monoclinic yttrium orthoniobate (space group P2/c), at the lattice parameters of InNbO4; HSE06; theoretical VBM–CBM gap 5.11 eV; vs lab value: unstrained YNbO4 (C2/c): band gap 4.4 eV (transmittance)
Sn2Ge2Te5Se3 (space group P1); PET-MAD-S 1.6 (machine-learned potential); bulk modulus K 21 GPa
Ir6SiGe (space group I-42m), +1.5% uniaxial strain along [001]; r²SCAN; mean density of states in a window of roughly ±0.2 eV centred on EF 0.538 states/eV per atom; strain energy per atom 3.582 meV per atom; uniaxial tensile stress (negative in compression) 5.392 GPa
tetragonal Al1 Cu1 La1 Si2 (space group I4mm); HSE06; ΔEf -0.46 eV per atom
ScCoNiB2 (space group I-4m2), on the lattice of YCoNiB2; r2SCAN+rVV10; mean density of states in a window of roughly ±0.2 eV centred on EF 0.426 states/eV per atom; direction-averaged Drude plasma frequency 4.505 eV; in-plane Drude plasma frequency 4.053 eV; c-axis Drude plasma frequency 5.295 eV; ρ0λ averaged over transport directions 11.96 10⁻¹⁶ Ω m²; resistivity–mean free path product in the basal plane 14.36 10⁻¹⁶ Ω m²
hexagonal Rb1 Sc1 Te2 (space group P6_3/mmc), +1.6% (0001) biaxial strain; PBEsol; strain energy per atom 3.164 meV per atom; mean biaxial stress (tension positive) 0.947 GPa
orthorhombic ordered Ga0.5Al0.5P (space group Pmc2_1); PET-MAD-S 1.6+D3(BJ) (machine-learned potential); ΔEf -0.61 eV per atom
orthorhombic ordered Mg0.25Zn0.75O (space group Cmmm), -3.6% [100] uniaxial strain, lateral dimensions fixed; HLE17; theoretical minimum direct energy gap 2.894 eV; vs lab value: Mg0.25Zn0.75O (alloy, P63mc): band gap 3.83 eV (film, optical absorption)
monoclinic Cs1 Ga1 Se2 (space group C2/c); MACE-MPA-0 (machine-learned potential); ΔEf -1.01 eV per atom
monoclinic Ag1 K1 O2 (space group C2/m); HSE06; cell volume per atom 16.7 A^3/atom
α-quartz germanium oxide, under uniaxial strain of -1.6% in the [1-100] direction; PBEsol; lowest optical phonon frequency at Γ (imaginary shown as negative) 114.7 cm^-1; orientationally averaged electronic relative permittivity εr,∞ 3.226; isotropically averaged refractive index n(λ → ∞) 1.796; vs lab value: unstrained GeO2 (P42/mnm): electronic permittivity 4.1 (in the basal plane); unstrained GeO2 (quartz, P3121): refractive index 1.735
tetragonal Al1 Ga1 N3 Sc1 (space group I4mm), under uniaxial strain of +0.8% in the [001] direction; PBE0; theoretical VBM–CBM gap 2.74 eV
Mn5Ge (space group P-3m1); HSE06 (remark: without LO-TO splitting); ω_max(Γ) 236 cm^-1
hexagonal ordered Ba0.5Ca0.5O (space group P6_3/mmc); PBEsol; hole conductivity effective mass (directional harmonic mean) 0.816 m0; Hill shear modulus 48.97 GPa; E_VRH 124.8 GPa; elastic stiffness c11 153.8 GPa; elastic stiffness c12 65.96 GPa
ZrFeRhGa (space group F-43m); HSEsol (remark: without LO-TO splitting); ω_max(Γ) 257 cm^-1
monoclinic ordered Ba2.5Sr0.5OS2 (space group C2/m); r²SCAN; hole conductivity effective mass (directional harmonic mean) 0.706 m0; highest Γ-point phonon frequency of the simulation cell 305.5 cm^-1; ΔH_mix relative to Ba3OS2 (P-3m1) and Sr3OS2 (P-3m1) 0.184 meV per atom
monoclinic aluminium niobate (space group P2/c), +2% (100) biaxial strain; PET-MAD-S 1.6+D3(BJ) (machine-learned potential); cell volume per atom 10.2 A^3/atom
Li2InAlSe4 (space group I-4); HISS; theoretical VBM–CBM gap 3.71 eV
Cu3AgCl4 (space group I-42m); HSE06 (remark: without LO-TO splitting); ω_max(Γ) 225 cm^-1
K3RbBr4 (space group Cmmm); PBEsol; hole conductivity effective mass (directional harmonic mean) 1.279 m0; Hill shear modulus 7.79 GPa; E_VRH 19.91 GPa; VRH Poisson's ratio 0.279; longitudinal wave velocity of the polycrystalline aggregate 2.917 km/s
orthorhombic Ag1 Al2 Cu1 (space group Cmme); LDA; cell volume per atom 14.3 A^3/atom
HfRhPtZn (space group I-4m2); HSE06; cell volume per atom 15.6 A^3/atom
LiGeNO (space group R3m); r2SCANh; theoretical VBM–CBM gap 3.83 eV
InSc3Ag2 (space group P4/mmm); PBEsol; lowest optical phonon frequency at Γ (imaginary shown as negative) 77.43 cm^-1